With DFT-r2SCAN, we obtain for Sc3AlBr3 [No. 221] a r2SCAN electron-phonon resistivity at room temperature in the lowest-resistivity direction of 31.12 μΩ cm, a resistivity anisotropy ρ_max/ρ_min (r2SCAN) of 1, a ρ_ph(77 K) from Ziman's formula with r2SCAN of 4.04 μΩ cm, a r2SCAN phonon-limited TCR at room temperature of 0.38 % per K, a Drude relaxation time at room temperature (r2SCAN) of 22.0 fs and a plasma energy ħω_p (r2SCAN) of 2.67 eV.

Calculations on V7Pt [No. 200] with DFT-r2SCAN yield a volume per atom of 13.5 A^3/atom.

Calculations on TiBi [P4/nmm] with DFT-r2SCAN yield a magnetization M of 0.00 Bohr magnetons per atom.

Calculations on CsKF2 [No. 225] with r2SCAN+rVV10 yield an enthalpy of formation of -2.85 eV per atom.

Calculations on NaPd2In [No. 139] with DFT-r2SCAN yield an enthalpy of formation of -0.41 eV per atom.

Calculations on NaIn3 [No. 221] with DFT-PBE yield a crystal density of 5.76 g/cm³, a decomposition energy ΔE_d (compound minus competing phases) of -22 meV atom⁻¹, an energy of cohesion of 2.11 eV per atom and an electronic density of states at the Fermi level N(E_F) of 0.51 per eV per atom.

Calculations on KAuZn2 [No. 166] with DFT (LDA) yield a volume per atom of 24.0 A^3/atom.

Calculations on BaRhH8 [No. 225] with r2SCAN with the coupling to phonons yield a r2SCAN Sommerfeld coefficient of 5.00 mJ/(mol K²).

With r2SCAN+rVV10, we obtain for CaZn2Sb2 [P-3m1] a crystal density of 5.48 g/cm³ and an energy of cohesion of 2.79 eV per atom.

Calculations on CaZn5 [No. 191] with PBEsol with the coupling to phonons yield a Sommerfeld constant γ of 6.52 mJ/(mol K²).

With DFT-r2SCAN, we obtain for Ba8Hf7TiO24 [Amm2] an electronic dielectric constant of 4.41, a lowest optical phonon frequency at Γ of 33 cm-1, a highest zone-centre vibrational frequency including the LO shift of 733 cm-1 and an average polar-mode frequency ⟨ω⟩ of 158 cm-1.

With DFT (LDA), we obtain for hexagonal LaCl3 [P63/m] a TDDFT absorption depth at 30.4 nm of 72.6 nm, a TDDFT absorption depth at 58.4 nm of 8.8 nm, a reflectance at a wavelength of 30.4 nm from time-dependent density functional theory of 0.70 %, a reflectance at a wavelength of 58.4 nm from time-dependent density functional theory of 7.3 % and an optical penetration depth at 30.4 nm divided by that at 58.4 nm of 8.2.

With DFT-r2SCAN, we obtain for Li2HgZrF8 [No. 82] a volume per atom of 11.7 A^3/atom.

With an independent-particle absorption spectrum (r2SCAN, shifted to HSE06's gap), we obtain for Ba8Ti3SiS16 [No. 8] a birefringence (λ = 589 nm) of 0.012, a real part of the complex refractive index at 589 nm of 2.33 and a theoretical blueshift of the optical absorption onset from the electronic band gap of 0.12 eV.

With r2SCAN+rVV10, we obtain for Ir2HgTe [No. 187] a crystal density of 15.33 g/cm³, a decomposition energy ΔE_d (compound minus competing phases) of 404 meV atom⁻¹, an energy of cohesion of 4.33 eV per atom and an electronic density of states at the Fermi level N(E_F) of 0.46 per eV per atom.

Calculations on AlAsCl6 [P-3] with DFT-HSE06 yield a theoretical minimum vertical gap between the valence and conduction bands of 5.10 eV.

With DFT-r2SCAN, we obtain for TiAu2Zn [No. 123] a largest site-resolved magnetic moment of 1.21 μB, a J_s of 0.00 T, a magnitude of the spin polarization at the Fermi level of 0.0 % and a FM stabilisation energy against the most favourable competing order of -111.6 meV per magnetic atom.

With r2SCAN+rVV10, we obtain for Cs2AuCl4 [No. 65] an enthalpy of formation of -1.57 eV per atom.

With PBEsol, with the gap widened to HSE06's, we obtain for PbBiTeI3 [No. 156] (carriers: electrons) an ε_∞ (scissor-corrected to the HSE06 gap) of 8.4 and a static permittivity ε_s (HSE06-corrected band gap) of 22.3.

Calculations on chalcopyrite copper indium telluride with DFT-HSE06 yield a theoretical minimum vertical gap between the valence and conduction bands of 1.04 eV, a crystal density of 5.89 g/cm³ and a decomposition energy ΔE_d (compound minus competing phases) of -65 meV atom⁻¹. As measured, it has a band gap of 1.06 eV and a density of 6.02 g/cm³ (chalcopyrite).

Calculations on PtZnSi [F-43m] with DFT-r2SCAN yield an enthalpy of formation of -0.47 eV per atom.

Calculations on K3P4N6F4(PF6) [R-3] with DFT-r2SCAN yield a crystal density of 2.78 g/cm³, a decomposition energy ΔE_d (compound minus competing phases) of 22 meV atom⁻¹ and an energy of cohesion of 4.37 eV per atom.

Calculations on CuBe3 [No. 194] with anisotropic Eliashberg theory in PBEsol yield a superconducting critical temperature T_c (anisotropic Migdal–Eliashberg) of 1.3 K.

Calculations on TlBiF4 [No. 12] with the Bethe-Salpeter equation (on r2SCAN's bands) yield a BSE binding energy of the lowest singlet exciton of 0.750 eV and a singlet–triplet energy gap ΔE_ST of 494.3 meV.